Calculated properties

DD-r2SCANH predicts that barium-site rubidium (RbBa) (5-fold site) in monoclinic WBa₃O₆ (No. 12) (1 in every 12 substituted) (remark: doubtful: the k-mesh, or the interpolation on it, may be too coarse) has a calculated largest energy gap near the Fermi level of 3.951 eV and a calculated electronic gap between occupied and empty levels of 0.751 eV.
HISS predicts that a neutral lanthanum vacancy (VLa) in rhombohedral MoLa₃O₆ (No. 148) (supercell size: 40 atoms) (remark: not the ground state) has a calculated largest energy gap near the Fermi level of 2.605 eV, a calculated electronic gap between occupied and empty levels of 2.605 eV, a total spin moment ms of the cell of 9 μ_B and a maximum local spin moment of 1.869 μ_B.
HSE06 gives arsenic-site tellurium (TeAs) in orthorhombic AlIn₃P₃As (No. 25) (1 in every 4 substituted) a calculated largest energy gap near the Fermi level of 1.304 eV and a calculated electronic gap between occupied and empty levels of 0.000 eV.
BEEF-vdW predicts that a neutral Ag-on-Cu antisite in AgCuAsO4 (I-4) (28-atom cell) (remark: doubtful: the moment doesn't fit the electron count, so bands are partly filled on this k-mesh) has a calculated largest energy gap near the Fermi level of 0.286 eV and a calculated electronic gap between occupied and empty levels of 0.000 eV.
LAK predicts that cubic PbPdTi (No. 216) has a calculated largest energy gap near the Fermi level of 0.522 eV and a calculated electronic gap between occupied and empty levels of 0.522 eV.
DSH gives a neutral oxygen vacancy (VO) (site 1 of 6) in monoclinic Zn₂CdO₃ (No. 6) (supercell size: 24 atoms) a calculated largest energy gap near the Fermi level of 2.359 eV and a calculated electronic gap between occupied and empty levels of 2.359 eV.
r2SCAN+D3(BJ) predicts that indium-site tin (SnIn) in trigonal Ga₅InS₆ (No. 156) (1 in every 4 substituted) (remark: doubtful) has a calculated largest energy gap near the Fermi level of 1.111 eV.
PBEsol gives a neutral sulfur antisite on the tungsten site (SW) in a sheet of MoWS₄ (supercell size: 24 atoms) (remark: doubtful) a calculated largest energy gap near the Fermi level of 0.624 eV.
HISS gives rhombohedral perovskite AlLaO₃ a calculated largest energy gap near the Fermi level of 6.306 eV and a calculated electronic gap between occupied and empty levels of 6.306 eV. As measured, it has a band gap of 5.6 eV (single crystal, optical measurement).
DD-RSH-CAM gives platinum-site cobalt (CoPt) in rhombohedral PtN₂O₂ (No. 166) (1 in every 7 substituted) (remark: doubtful: the run may have ended in a false, metastable or unconverged electronic or spin state) a calculated largest energy gap near the Fermi level of 2.484 eV, a total spin moment ms of the cell of 1 μ_B and a maximum local spin moment of 2.535 μ_B.
PBEsol predicts that M-type TaLuO₄ has a calculated largest energy gap near the Fermi level of 3.990 eV and a calculated electronic gap between occupied and empty levels of 3.990 eV.
HSE06 gives a neutral arsenic self-interstitial (Asᵢ) in hexagonal Ca₃AsP₂ (No. 189) (supercell size: 36 atoms) a calculated largest energy gap near the Fermi level of 0.851 eV and a calculated electronic gap between occupied and empty levels of 0.000 eV.
HSE06 gives barium-site cesium (CsBa) in triclinic CdBaP₂O₇ (No. 2) (1 in every 4 substituted) a calculated largest energy gap near the Fermi level of 5.033 eV, a calculated electronic gap between occupied and empty levels of 0.107 eV, a total spin moment ms of the cell of 1 μ_B and a maximum local spin moment of 0.254 μ_B.
TASK gives tetragonal Sn₃Si₁₁ (No. 119) a calculated largest energy gap near the Fermi level of 0.317 eV and a calculated electronic gap between occupied and empty levels of 0.317 eV.
GW (G0W0 from r2SCAN) gives monoclinic GaIn₂PAs₂ (No. 6) a calculated largest energy gap near the Fermi level of 0.613 eV and a calculated electronic gap between occupied and empty levels of 0.613 eV.
r2SCAN predicts that germanium-site silicon (SiGe) in stannite CdCu₂GeS₄ (1 in every 4 substituted) has a calculated largest energy gap near the Fermi level of 0.901 eV and a calculated electronic gap between occupied and empty levels of 0.901 eV. Measurements on undoped CdCu2GeS4 (Pmn21) find a band gap of 2.04 eV (powder, external quantum efficiency edge).
HSEsol predicts that rhombohedral Al₂Ga₅InAs₈ (No. 160) has a calculated largest energy gap near the Fermi level of 0.917 eV and a calculated electronic gap between occupied and empty levels of 0.917 eV.
r2SCAN+D3(BJ)-ATM predicts that tetragonal Cd₄AsSe₂I (No. 121) has a calculated largest energy gap near the Fermi level of 0.879 eV and a calculated electronic gap between occupied and empty levels of 0.879 eV.
HSE06 gives Si substituting for Ge in HgGeSb2 (I-42d) (1 in 10) (remark: doubtful) a calculated largest energy gap near the Fermi level of 0.231 eV and a calculated electronic gap between occupied and empty levels of 0.231 eV.
HSE06 predicts that indium-site lead (PbIn) in rhombohedral InAgLi₂Cl₆ (No. 146) (1 in every 4 substituted) has a calculated largest energy gap near the Fermi level of 2.976 eV, a calculated electronic gap between occupied and empty levels of 0.754 eV, a total spin moment ms of the cell of 1 μ_B and a maximum local spin moment of 0.201 μ_B.
HSE06 predicts that lithium-site calcium (CaLi) in hexagonal NbLiO₂ (No. 194) (1 in every 8 substituted) has a calculated largest energy gap near the Fermi level of 2.298 eV and a calculated electronic gap between occupied and empty levels of 0.000 eV.
HSE06 predicts that scandium-site zirconium (ZrSc) in orthorhombic InScN₂ (No. 26) (1 in every 8 substituted) has a calculated largest energy gap near the Fermi level of 2.562 eV and a calculated electronic gap between occupied and empty levels of 0.000 eV.
HSE12s+SOC predicts that orthorhombic Ga₂Ru (No. 70) has a calculated largest energy gap near the Fermi level of 0.482 eV and a calculated electronic gap between occupied and empty levels of 0.482 eV. Experimentally, Ga2Ru (Fddd) has an optical gap of 0.85 eV (298 K).
N12 gives scheelite-type MoSrO₄ a calculated largest energy gap near the Fermi level of 3.785 eV and a calculated electronic gap between occupied and empty levels of 3.785 eV.